DFT results

Within rev-vdW-DF2, Li3PbF6 in R3 is found to have a maximum local moment m_max of 0.06 μ_B, a saturation magnetisation μ_0M_s of 0.04 T and an unsigned degree of spin polarisation at EF of 26 %. ScCrC2 in P63/mmc was studied in r²SCAN+rVV10, where its maximum local moment m_max equals 1.17 μ_B, its saturation magnetisation μ_0M_s equals 0.00 T, its unsigned degree of spin polarisation at EF equals 0.0 % and its energetic preference for ferromagnetism over the lowest-lying alternative ordering equals -65 meV per magnetic atom. InCoSc2 in P4/mmm was studied in PBEsol (remark: the magnetic order is undecided), where its maximum local moment m_max equals 0.71 μ_B, its saturation magnetisation μ_0M_s equals 0.08 T, its unsigned degree of spin polarisation at EF equals 16 % and its energetic preference for ferromagnetism over the lowest-lying alternative ordering equals 4 meV per magnetic atom. perovskite CrTlO3 was studied in r2SCAN, where its maximum local moment m_max equals 2.37 μ_B, its saturation magnetisation μ_0M_s equals 0.00 T and its energetic preference for ferromagnetism over the lowest-lying alternative ordering equals -30 meV per magnetic atom. Experimentally, CrTlO3 (Pnma) has an ordered moment of 2.46 μB (for Cr, at 1.5 K, by neutron diffraction, on a polycrystal). ReZr3Sc3Te2 in P-62m was studied in r2SCAN (remark: the magnetic order is undecided), where its maximum local moment m_max equals 0.10 μ_B, its saturation magnetisation μ_0M_s equals 0.04 T, its unsigned degree of spin polarisation at EF equals 0.0 % and its energetic preference for ferromagnetism over the lowest-lying alternative ordering equals 0.9 meV per magnetic atom. Zr3Cd2 in I4/mmm was studied in r2SCAN (remark: the magnetic order is undecided), where its maximum local moment m_max equals 0.52 μ_B, its saturation magnetisation μ_0M_s equals 0.08 T, its unsigned degree of spin polarisation at EF equals 0.0 % and its energetic preference for ferromagnetism over the lowest-lying alternative ordering equals 0.0 meV per magnetic atom. NiK2F5 in P4/mmm was studied in r²SCAN+U, where its maximum local moment m_max equals 0.91 μ_B, its saturation magnetisation μ_0M_s equals 0.00 T and its energetic preference for ferromagnetism over the lowest-lying alternative ordering equals -81 meV per magnetic atom. Within r2SCAN, CaYNi2O4 in P4/mmm (remark: the magnetic order is undecided) is found to have a maximum local moment m_max of 0.54 μ_B, a saturation magnetisation μ_0M_s of 0.00 T, an unsigned degree of spin polarisation at EF of 0.0 % and an energetic preference for ferromagnetism over the lowest-lying alternative ordering of -2 meV per magnetic atom. Within r2SCAN, SnMn2S4 in Cmmm is found to have a maximum local moment m_max of 4.33 μ_B, a saturation magnetisation μ_0M_s of 0.00 T and an energetic preference for ferromagnetism over the lowest-lying alternative ordering of -94 meV per magnetic atom. CoCu2Li2O5 in C2/m was studied in r²SCAN+U, where its maximum local moment m_max equals 0.85 μ_B and its unsigned degree of spin polarisation at EF equals 98 %. Within r2SCAN, SrEr2Mg5 in P4/mmm (remark: 4f moments left out; the magnetic order is undecided) is found to have a maximum local moment m_max of 0.19 μ_B, a saturation magnetisation μ_0M_s of 0.04 T, an unsigned degree of spin polarisation at EF of 2 % and an energetic preference for ferromagnetism over the lowest-lying alternative ordering of 1 meV per magnetic atom. Within r2SCAN, Y5Ca3P4 in R-3m (remark: the magnetic order is undecided) is found to have a maximum local moment m_max of 0.10 μ_B, a saturation magnetisation μ_0M_s of 0.01 T, an unsigned degree of spin polarisation at EF of 15 % and an energetic preference for ferromagnetism over the lowest-lying alternative ordering of 0.0 meV per magnetic atom. Ni2Zr3Sc in Cmmm was studied in r2SCAN (remark: the magnetic order is undecided), where its maximum local moment m_max equals 0.09 μ_B, its saturation magnetisation μ_0M_s equals 0.06 T, its unsigned degree of spin polarisation at EF equals 8 % and its energetic preference for ferromagnetism over the lowest-lying alternative ordering equals 1.5 meV per magnetic atom. Within r2SCAN, CoMnAs in Pnma is found to have a maximum local moment m_max of 3.69 μ_B, a saturation magnetisation μ_0M_s of 0.90 T, an unsigned degree of spin polarisation at EF of 7 % and an energetic preference for ferromagnetism over the lowest-lying alternative ordering of 31 meV per magnetic atom. Within r2SCAN, GdAsP4 in P21/m is found to have a maximum local moment m_max of 7.04 μ_B, a saturation magnetisation μ_0M_s of 0.00 T and an energetic preference for ferromagnetism over the lowest-lying alternative ordering of -3 meV per magnetic atom. Within r2SCAN, Tc2FeP4 in C2/m is found to have a maximum local moment m_max of 1.01 μ_B, a saturation magnetisation μ_0M_s of 0.00 T, an unsigned degree of spin polarisation at EF of 0.0 % and an energetic preference for ferromagnetism over the lowest-lying alternative ordering of -12 meV per magnetic atom.